First-principles data

| Compound | Symmetry | Case | Functional | Remark | Result | observed |
|---|---|---|---|---|---|---|
| C2H6Cl5SeTa | Cmc21 | at 1 GPa | HSE06+D3 | - | calculated minimum vertical band gap 3.242 eV; directionally averaged hole effective mass (harmonic mean) 4.399 mₑ | - |
| chromium(III) sulfide (Cr2S3) | R-3c | - | r2SCAN | - | calculated minimum vertical band gap 0.498 eV | Cr2S3 (R-3): band gap 0.98 eV (powder, UV-Vis absorption) |
| CsRbAg6Se4 | Cm | - | HSE06 | - | calculated minimum vertical band gap 0.936 eV | - |
| CuNaSe | Cmme | -2% biaxial strain in the (001) plane | LDA | - | calculated minimum vertical band gap 1.901 eV | - |
| C6H16Cu2N2O12 | P-1 | at 1.5 GPa | r2SCAN+D3(BJ) | - | calculated minimum vertical band gap 0.477 eV | - |
| C8O4Te2 | Pnnm | +1% biaxial strain in the (001) plane | HSE06+D3 | - | calculated minimum vertical band gap 1.664 eV | - |
| C7H5Sb | Pc | - | rev-vdW-DF2 | - | calculated minimum vertical band gap 2.018 eV | - |
| scheelite-type lutetium orthovanadate | - | - | DD-RSH-CAM | - | calculated minimum vertical band gap 5.549 eV | LuVO4 (I41/amd): band gap 3.79 eV (normal-incidence reflectance maximum) |
| ordered HfSe2.5S0.5 | Pm | - | HSE06+D3(BJ) | - | calculated minimum vertical band gap 1.339 eV | - |
| ordered Cd0.75Hg0.25Te | Fmm2 | +1.5% uniaxial strain along [110], other dimensions held | WC | - | calculated minimum vertical band gap 0.216 eV | Cd0.75Hg0.25Te (alloy, F-43m): optical gap 1.03 eV (film, electrodeposited, annealed at 300 C, optical absorption) |
| Sc2CS | R-3m | - | HSE06 | doubtful | calculated minimum vertical band gap 1.140 eV | - |
| Cd2Pb3S3Te2 | R3m | +1.5% uniaxial strain along [1-100] | mBEEF | - | calculated minimum vertical band gap 1.234 eV | - |